First-principles data

BaVO2S [Pmm2], +0.75% uniaxial strain along [010] / PBE / calculated electronic band gap 0.00 eV
InGaN2 [P-4m2], +1% biaxial strain in the (001) plane, other dimensions held / HSE06@PBE / calculated electronic band gap 1.25 eV [experiment: In0.5Ga0.5N (alloy, wurtzite, P63mc): band gap 1.75 eV (film, 295 K, optical absorption)]
gallium(III) nitride (GaN), lattice parameters set to AlN values / HSE06 / calculated electronic band gap 3.71 eV [experiment: unstrained GaN (P63mc): band gap 3.44 eV (direct)]
AlGaSe2Te [R3m], on the lattice of ScGaSe2Te / rev-vdW-DF2 / calculated electronic band gap 0.00 eV
Ga$_{3}$P$_{2}$N [Cmc2$_{1}$, No. 36], uniaxially strained by +2.4% along [001] / PBEsol / calculated electronic band gap 1.42 eV
fluorite CdF2 [Fm-3m], +0.8% biaxial strain in the (111) plane / HSE06@PBE / calculated electronic band gap 4.90 eV [experiment: unstrained CdF2 (Fm-3m): band gap 8.0 eV (approximate)]
AlYO$_{3}$ [P3m1, No. 156], (0001) plane strained biaxially by +2%, remaining dimensions unchanged / TPSS / calculated electronic band gap 2.87 eV
Ti$_{3}$SnS$_{8}$, free-standing 2D crystal / HSEsol / calculated electronic band gap 0.42 eV
TaNbO5 [P21/m] / HSE06 / calculated electronic band gap 3.62 eV
Pd2Se3S [P21], -1% biaxial strain in the (001) plane / rev-vdW-DF2 / calculated electronic band gap 0.00 eV
scandium niobate (ScNbO$_{4}$) [I$\bar{4}$m2, No. 119] / PBEsol / calculated electronic band gap 2.07 eV [experiment: ScNbO4 (monoclinic wolframite-type, P2/c): band gap 4.8 eV (powder, UV-vis diffuse reflectance)]
demicheleite-(Br) (BiSBr) [Pnma], +3.6% uniaxial strain along [010], other dimensions held / HSE06@PBE / calculated electronic band gap 2.53 eV [experiment: unstrained BiSBr (Pnma): optical gap 1.96 eV (optical absorption)]
Ga$_{2}$AlInO$_{6}$ [R3, No. 146], (0001) plane strained biaxially by -3%, remaining dimensions unchanged / LDA / calculated electronic band gap 2.78 eV
ReW3S2Se6 [P3m1] / LDA / calculated electronic band gap 0.00 eV
Mn2CoAgSb2 [R3m], on the lattice of Mn2CoCuSb2 / PBEsol / calculated electronic band gap 0.00 eV
Zn2STe [P-4m2] / mBJ / calculated electronic band gap 2.12 eV [experiment: ZnS0.5Te0.5 (alloy): band gap 2.36 eV]
HfSn$_{2}$SiO$_{8}$ [Cmmm, No. 65] / HSE06@PBE / calculated electronic band gap 4.07 eV
Cd$_{2}$ZnSTe$_{2}$ [Imm2, No. 44], -2% biaxial strain parallel to (001) / HSE06@PBE / calculated electronic band gap 1.42 eV
MgZnO$_{2}$ [P3m1, No. 156], uniaxially strained by -1.6% along [11$\bar{2}$0] / revPBE / calculated electronic band gap 1.77 eV [experiment: Mg0.5Zn0.5O (alloy): band gap 4.5 eV (film, metastable solid solution)]
CdAgPO4 [Cmcm], -0.5% biaxial strain in the (001) plane / HSE06@PBE / calculated electronic band gap 2.76 eV
Cd3ZnS4 [Cm] / HSE06@PBE / calculated electronic band gap 2.22 eV
TiSn$_{2}$SiO$_{8}$ [Cmm2, No. 35] / r2SCAN / calculated electronic band gap 2.42 eV
InAg$_{3}$Se$_{2}$ [Pmmm, No. 47], lattice parameters set to InNa$_{3}$Se$_{2}$ values / LDA / calculated electronic band gap 0.00 eV
CdNiO$_{2}$ [P3m1, No. 156], lattice parameters set to CdZnO$_{2}$ values / r2SCAN / calculated electronic band gap 0.00 eV